Computed values

DFT-PBE predicts that WAs$_{2}$O$_{7}$ (space group P2$_{1}$/c, #14) (+2.4% biaxial strain in (010), no Poisson relaxation) (remark: doubtful) has a hole mass (harmonic mean over directions) of 2.422 m_e.
MACE-MPA-0 (machine-learned potential) gives Al$_{2}$MgO$_{4}$ spinel (space group Fd-3m, #227) an energy relative to the R3m structure of -47.09 meV/atom.
HSE06@PBE predicts that CsLu2CAs (space group P4mm) has a theoretical band gap of 1.4 eV.
WC gives Al$_{2}$GaAs$_{3}$ (space group P3m1, #156) a lowest optical phonon at the zone centre (negative if imaginary) of 58.34 cm⁻¹.
DFT-PBE gives Ba2LaNbO6 (space group C2/m) (-3.6% biaxial strain in the (001) plane, other dimensions held) a hole mass (harmonic mean over directions) of 2.574 m_e, an energy relative to the unstrained cell of 37.24 meV/atom and a mean in-plane stress, positive in tension of -10.81 GPa.
DFT-PBEsol gives NbGe$_{2}$ (space group I4/mmm, #139) (under 9 GPa) a density of states within about 0.2 eV of the Fermi level of 0.287 states/eV per atom and a mean Fermi velocity of 7.288 10⁵ m/s.
DFT (LDA) predicts that defect chalcopyrite In$_{2}$CdTe$_{4}$ (space group I-4, #82) (uniaxial [001] strain of +1.6%) has a mean electron effective mass of 0.08 m_e. In the lab, unstrained In2CdTe4 (I-4) shows an electron mass of 0.15 m_e (approximate, thermoelectric power).
MACE-MPA-0 (machine-learned potential) gives ordered Sn$_{0.1}$Si$_{0.4}$Ge$_{0.5}$ (space group R3m, #160) (-3% isotropic strain within the (0001) plane) an energy relative to the unstrained cell of 18.73 meV/atom and a mean in-plane stress, positive in tension of -4.496 GPa.
PET-OMat-S (machine-learned potential) gives Ga$_{2}$MnZr (space group Cmmm, #65) a shear modulus (Hill average) of 43.36 GPa, a Young's modulus (Hill average) of 113.8 GPa, a Poisson's ratio (Hill average) of 0.312, a longitudinal speed of sound in a polycrystal of 4.751 km/s, a transverse speed of sound in a polycrystal of 2.482 km/s and an elastic Debye temperature of 322.5 K.
HSE06@PBE predicts that ordered Sn$_{1.5}$Ge$_{0.5}$SiN$_{4}$ (space group Pm, #6) (under 2 GPa) has a theoretical smallest direct gap of 2.622 eV.
optB88-vdW gives ordered TiVSi$_{1.5}$Ge$_{0.5}$ (space group Pm, #6) a density of states within about 0.2 eV of the Fermi level of 0.710 states/eV per atom.
SevenNet-l3i5 (machine-learned potential) predicts that IrPdGe (space group P4/nmm, #129) has an elastic constant C44 of 1.63 GPa and a Poisson's ratio (Hill average) of 0.439.
SevenNet-0 (machine-learned potential) gives ordered Al$_{0.5}$In$_{0.5}$Sb (space group R3m, #160) an energy relative to the P-4m2 order of 3.356 meV/atom.
DFT (r2SCAN) predicts that FeOs2VO8 (space group Cmcm) has a largest spin moment on one atom of 3.880 μB.
r²SCAN+rVV10 predicts that Sn$_{3}$SO$_{6}$ (space group Cmcm, #63) has a theoretical smallest direct gap of 2.770 eV.
WC gives ordered AlP$_{0.5}$As$_{0.5}$ (space group R3m, #160) a formation energy of -0.5 eV/atom.
PBE+D3 predicts that AgRbBrI (space group R3m, #160) has a theoretical band gap of 2.1 eV.
HSE06@PBE predicts that GeSi$_{2}$C$_{3}$ (space group P3m1, #156) has a theoretical band gap of 2.2 eV.
DFT-PBEsol gives SnTiSr$_{2}$O$_{6}$ (space group I4/m, #87) (remark: without LO-TO splitting) a highest zone-center phonon frequency of 784 cm-1.
DFT (r2SCAN) gives FeRuP$_{6}$O$_{18}$ (space group P-1, #2) a net magnetic moment of 0.2 μB/atom.
optB88-vdW predicts that ordered CdS$_{0.25}$Se$_{0.75}$ (space group P2/m, #10) (under 6 GPa) (remark: doubtful) has a density of states within about 0.2 eV of the Fermi level of 0.134 states/eV per atom.
DFT-PBE gives Pt$_{3}$FeB$_{4}$ (space group Cm, #8) a net magnetic moment of 0.0 μB/atom.
DFT-PBEsol predicts that SiO2 (space group Cc) has a shortest distance from Si to another atom of 1.612 Å.
DFT (LDA) predicts that a nanosheet of SnZrS$_{2}$Se$_{2}$ (+1.2% in-plane biaxial strain) has a theoretical band gap of 0.0 eV.
DFT-PBE predicts that ordered Mg$_{0.75}$Zn$_{0.25}$O (space group Pm-3m, #221) (under +2.25% shear between [001] and [110]) has a mean electron effective mass of 0.26 m_e.
DFT-PBEsol gives cubic double perovskite TaGaSr$_{2}$O$_{6}$ a volume of 12 Å³/atom. In the lab, TaGaSr2O6 (I4/m) shows a volume of 12.27 Å³/atom (298 K, diffraction).
DFT (LDA) gives VWTiN$_{3}$ (space group Imm2, #44) (remark: doubtful: it includes the strain energy of another functional's geometry) a formation energy of -1.3 eV/atom.
DFT-PBEsol predicts that SnHfP$_{2}$I$_{2}$ (space group Pm, #6) has a theoretical band gap of 0.0 eV.
DFT-PBE gives Zr2PbSiO8 (space group I-4m2) (+2.4% uniaxial strain along [001], other dimensions held) a theoretical smallest direct gap of 1.980 eV.
DFT (r2SCAN) predicts that CdIn2GeO6 (space group P-6m2) (at 5 GPa) has a volume of 13 Å³/atom.
DFT-PBEsol predicts that ScGa2AlO6 (space group R3) has an elastic constant C33 of 312.6 GPa, an elastic constant C44 of 86.27 GPa, a Poisson's ratio (Hill average) of 0.303, a longitudinal speed of sound in a polycrystal of 8.016 km/s, a transverse speed of sound in a polycrystal of 4.258 km/s and an elastic Debye temperature of 660.9 K.
AM05 gives cubic WO$_{3}$ a volume of 14 Å³/atom. When WO3 (P21/c) is measured, the volume is 13.24 Å³/atom (diffraction).